CoPd₄ [I4/mmm], spins parallel / DFT-PBEsol / density of states within about 0.4 eV of the Fermi level 1.320 states/eV per atom / spin polarisation near the Fermi level -32.40 % / largest spin moment on one atom 2.027 μB
SnAu [Pm3̄m] / HSE12 / volume 21.7 Å³/atom [observed: SnAu (P63/mmc): volume 22.35 Å³/atom (diffraction)]
Cd₂Hg₄Se₃S₃ [P1], -1% biaxial strain in the (010) plane / DFT (r2SCAN) / energy relative to the unstrained cell 1.387 meV/atom / mean in-plane stress, positive in tension -0.747 GPa
C₂H₇ClN₄O₅ [P2₁/c], at 2 GPa / r2SCAN+D3(BJ) / longest distance from H to its first shell of neighbours 1.023 Å / change in volume -7.508 %
Mg2SiS4 [P-3m1] / DFT (r2SCAN) / hole mass (harmonic mean over directions) 2.427 m_e
ordered In₀.₅Ga₀.₅As [P3m1], +2.4% biaxial strain in the (10-10) plane, other dimensions held / GFN1-xTB (tight binding) / energy relative to the unstrained cell 11.76 meV/atom / mean in-plane stress, positive in tension 2.938 GPa
Xe [Im3̄m] / rVV10 / energy relative to the fcc structure 10.66 meV/atom
Hf4Se5S3 [Pm], Pm order with 50% unlike pairs / PET-OMAD-S+D3(BJ) (machine-learned potential) / formation energy -1.45 eV/atom